[TPSS] K2PtC2 (P-3m1), (11-20) surface, 10.2 Å film (remark: doubtful: it includes the strain energy of another functional's geometry): surface formation energy = 0.32 J m-2
[DFT (LDA)] Si2CGe (R3m): D(E) averaged from about 0.4 eV below to about 0.4 eV above EF = 0.195 states/eV per atom
[HSE06@PBE] InGaN2 (Pm): calculated electronic band gap = 1.20 eV; vs observed: In0.5Ga0.5N (alloy, wurtzite, P63mc): band gap 1.75 eV (film, 295 K, optical absorption)
[DFT-PBE] PtNiCuAl2 (P3m1), (11-20) surface, 4.1 Å film: D(E) averaged from about 0.2 eV below to about 0.2 eV above EF = 0.492 states/eV per atom
[DFT-PBEsol] Sc2YN3 (P-3m1), (10-10) surface, 11.3 Å film: EA = 3.14 eV
[PBE+D3(BJ)] Ga2TeSe (P3m1), As-on-Te substitution (As_Te) (site 2 of 2), 1/8 substitution: a = 3.933 Å, c-axis lattice parameter = 15.88 Å, average distance from the impurity site to the 3 nearest atoms = 2.445 Å, ΔV/V (per-atom volumes) = -2.319 %
[DFT-PBEsol] YScIn2N4(010) surface (Cm), 6.6 Å thick: average nearest-neighbor distance = 2.138 Å, z_max − z_min of the slab's atomic positions = 5.215 Å, shortest interatomic distance = 2.035 Å
[DFT-PBEsol] yttrium orthoscandate (YScO3) (R-3): cell volume per atom = 12.9 A^3/atom